{"formula": "Au-Sn compound Au3Sn", "sg": "I4/mmm, No. 139", "xc": "Meep, on r²SCAN", "wire grid's extinction ratio at 193 nm [dB]": 15.2, "wire grid's transmittance at 193 nm [%]": 26}
{"formula": "Na-Ba-In compound NaBa3In", "sg": "Cmcm, No. 63", "xc": "r²SCAN+rVV10", "energy of formation [eV per atom]": -0.2}
{"formula": "Na3PO4", "sg": "Pmn21", "xc": "r²SCAN+rVV10", "largest acousto-optic figure of merit for longitudinal sound [10⁻¹⁵ s³/kg]": 0.33, "largest Brillouin figure n⁷p²/ρv [10⁻⁹ m² s/kg]": 17.0, "change of the mean refractive index with pressure [10⁻³ per GPa]": 2.61, "largest stress-optic coefficient [per TPa]": 1.96}
{"formula": "V12O29", "sg": "Pm", "xc": "r²SCAN+U", "shear modulus [GPa]": 37, "Young's modulus [GPa]": 94}
{"formula": "V4CN", "sg": "C2/m", "case": "start: r²SCAN", "xc": "G₀W₀@r²SCAN", "lifetime of electrons at 2 eV by G0W0 [fs]": 4.6, "inelastic mean free path of electrons at 2 eV by G0W0 [nm]": 1.0, "lifetime of holes at 2 eV by G0W0 [fs]": 6.2, "inelastic mean free path of holes at 2 eV by G0W0 [nm]": 1.3, "inelastic mean free path of electrons at 5 eV by G0W0 [nm]": 0.3}
{"formula": "chalcopyrite ZnSiAs2", "sg": "I-42d", "xc": "an optimally tuned hybrid (PBE-based)", "tuned share of exact exchange at short range [%]": 26.5, "spread of the Wannier function that it's tuned on [Å²]": 3.25}
{"formula": "Ag2S (silver sulfide)", "sg": "P2_12_12_1, No. 19", "observed": "Ag2S (α, orthorhombic, P21/c): formation enthalpy = -32.6 kJ/mol (298 K)", "xc": "r2SCAN", "energy of formation [eV per atom]": -0.1}
{"formula": "Li2GeO3", "sg": "Cmc2_1, No. 36", "observed": "optical gap = 6.0 eV", "xc": "r2SCAN", "calculated band gap [eV]": 4.5}
{"formula": "Fe-Ir compound Fe3Ir", "sg": "Fm-3m, No. 225", "xc": "r2SCAN", "volume [Å³ per atom]": 13}
{"formula": "Ni2Sb3Te", "sg": "Pm, No. 6", "xc": "r²SCAN+rVV10", "bulk modulus [GPa]": 96}
{"formula": "Sc4Ge3 (scandium germanide)", "sg": "I-43d, No. 220", "xc": "HSE06", "density [g/cm³]": 4.69, "energy above competing phases [meV/atom]": -4}
{"formula": "Ti3Sn7O20 (titanium tin oxide)", "sg": "Amm2, No. 38", "xc": "HSE06", "calculated least direct gap [eV]": 3.28, "calculated band gap with spin-orbit coupling [eV]": 3.28}